Relaxed structures from a DFT study of GaSb (F-43m) with Zn on 3.12% of the Ga sites (5.5×10²⁰ cm⁻³); periodic array of neutral dopants, at the undoped r2SCAN+rVV10 lattice

They can include metastable forms, forms that only their symmetry keeps from distorting, and reference structures, such as a clean host or a free molecule. Many lattices were held, and may come from another functional.

A doped cell (31 Ga, 32 Sb and 1 Zn atoms), relaxed in r2SCAN on the undoped crystal's lattice:
64
Lattice="12.2093 0 0 0 12.2093 0 0 0 12.2093" pbc="T T T"
Ga 3.039 3.042 0.025
Ga 6.1 6.108 0
Ga 9.165 9.168 0.025
Sb 1.5 1.503 1.503
Sb 7.639 1.526 1.52
Sb 4.579 4.581 1.524
Sb 10.682 4.569 1.52
Sb 1.522 7.642 1.523
Sb 7.626 7.629 1.525
Sb 4.566 10.688 1.523
Sb 10.704 10.707 1.501
Ga 3.041 0.027 3.042
Ga 0.021 3.043 3.04
Ga 6.106 3.049 3.047
Ga 3.047 6.108 3.046
Ga 9.161 6.103 3.046
Ga 6.1 9.163 3.047
Ga 12.182 9.168 3.041
Ga 9.164 12.185 3.038
Sb 4.579 1.527 4.58
Sb 10.681 1.525 4.565
Sb 1.525 4.58 4.577
Sb 7.632 4.578 4.575
Sb 4.574 7.634 4.575
Sb 10.683 7.63 4.579
Sb 1.523 10.686 4.567
Sb 7.629 10.684 4.579
Ga 12.206 0.001 6.1
Ga 3.045 3.048 6.107
Ga 9.16 3.049 6.102
Ga 0.003 6.107 6.101
Ga 6.103 6.106 6.101
Ga 3.046 9.162 6.102
Ga 9.162 9.163 6.107
Ga 6.103 12.208 6.101
Sb 1.519 1.525 7.639
Sb 7.626 1.525 7.625
Sb 4.576 4.578 7.63
Sb 10.684 4.584 7.624
Sb 1.525 7.629 7.629
Sb 7.63 7.634 7.631
Sb 4.579 10.685 7.627
Sb 10.685 10.687 7.641
Ga 9.165 0.027 9.165
Ga 6.102 3.048 9.158
Ga 12.179 3.044 9.166
Ga 3.047 6.101 9.161
Ga 9.16 6.107 9.158
Ga 0.023 9.168 9.167
Ga 6.104 9.162 9.161
Ga 3.04 12.187 9.164
Sb 4.565 1.527 10.683
Sb 10.702 1.506 10.704
Sb 1.522 4.568 10.684
Sb 7.624 4.585 10.682
Sb 4.577 7.631 10.684
Sb 10.681 7.642 10.684
Sb 1.502 10.708 10.703
Sb 7.64 10.686 10.684
Ga 6.102 0.002 12.206
Zn 12.206 0.002 12.205
Ga 9.163 3.045 12.18
Ga 12.207 6.106 12.207
Ga 3.038 9.171 12.184
